Computed values

The (100) surface of perovskite LuGaO3 (space group Pnma) (11.0 Å film) was studied in TM, where its computed minimum vertical band gap equals 2.578 eV.
Within PBEsol+D3(BJ), BaSe₂S (space group P-42₁m) is found to have a computed minimum vertical band gap of 0.980 eV.
Within rVV10, SbSeCl (space group R-3m) is found to have a computed minimum vertical band gap of 0.551 eV.
Within N12, PbSnSe₂ (space group R3m) is found to have a computed minimum vertical band gap of 0.999 eV.
An ultrathin sheet of Tl₅InS₄ (space group C2/m) (2 ML) was studied in r²SCAN+rVV10, where its computed minimum vertical band gap equals 1.228 eV.
When bulk SnSe (orthorhombic (GeS-type, Pnma)) is measured, the smallest direct gap is 1.07 eV (single crystal, 20 K, photoreflectance). the (110) tin selenide surface (space group I4/m) (slab thickness = 12.1 Å) was studied in GW (G0W0@r²SCAN), where its computed minimum vertical band gap equals 2.461 eV.
Hf2PtS3Se3 (space group Cm) was studied in HSE06+D3, where its computed minimum vertical band gap equals 1.638 eV.
Within HSE06, a (100)-oriented film of Li₅CuO₄ (ca. 10 Å thick, in the ordered crystal's own setting, outermost Li sites occupied by Na) is found to have a computed minimum vertical band gap of 2.224 eV.
Within PBEsol, the (110) surface of LiAlO2 (space group I41/amd) (9.6 Å film) is found to have a computed minimum vertical band gap of 3.710 eV.
Within HSE12s, the (100) surface of Ag2HgGeTe4 (space group I-42m) (6.3 Å film) is found to have a computed minimum vertical band gap of 1.563 eV.
AgAuCl4 (space group C2/c) was studied in r²SCAN+D3(BJ), where its computed minimum vertical band gap equals 0.759 eV.
the (010) CsSnFBr₂ surface (space group P2₁/m) (slab thickness = 10.9 Å) was studied in HISS+SOC, where its computed minimum vertical band gap equals 3.326 eV.
the (100) Al₅P₂As₃ surface (space group C2) (slab thickness = 8.8 Å) was studied in r²SCAN+D4, where its computed minimum vertical band gap equals 0.739 eV.
Within HSEsol, the (010) CuHgSI surface (space group Pna2₁) (slab thickness = 8.3 Å) is found to have a computed minimum vertical band gap of 2.126 eV.
A (11-20) film of FrLuS2 (about 8 Å thick (on the ordered crystal's own axes), with K for the outermost Fr) was studied in HSE06, where its computed minimum vertical band gap equals 3.167 eV.
the (11-20) MgCuP surface (space group P6₃mc) (slab thickness = 5.9 Å) was studied in HSE12s (remark: doubtful: the cells may differ in a second way, such as a distortion that only some of them made, so their differences needn't come from the stated change), where its computed minimum vertical band gap equals 2.111 eV.